Computed values

DFT (r2SCAN) gives Cs2YCuSb2 [P-4m2] a formation energy of -0.67 eV/atom. DFT (r2SCAN) gives tetragonal UThO4 [#140] a formation energy of -3.94 eV/atom. DFT (r2SCAN) predicts that KV2O4 [C2/m] has a formation energy of -2.52 eV/atom. DFT (r2SCAN) predicts that tetragonal GaBiO3 [#99] (no spin) has a formation energy of -1.67 eV/atom. r2SCAN0 predicts that orthorhombic CaLiF3 [#20] has a formation energy of -3.82 eV/atom. DFT (r2SCAN) gives tetragonal CsH [#87] a formation energy of -0.20 eV/atom. As measured, CsH (Fm-3m) has a formation enthalpy of -54.2 kJ/mol (at 298 K, from a table of recommended values). DFT (r2SCAN) predicts that orthorhombic VTaB2 [#38] (no spin) has a formation energy of -0.87 eV/atom. r2SCAN+rVV10 predicts that rhombohedral ThCaB2N4 [#155] has a formation energy of -1.56 eV/atom.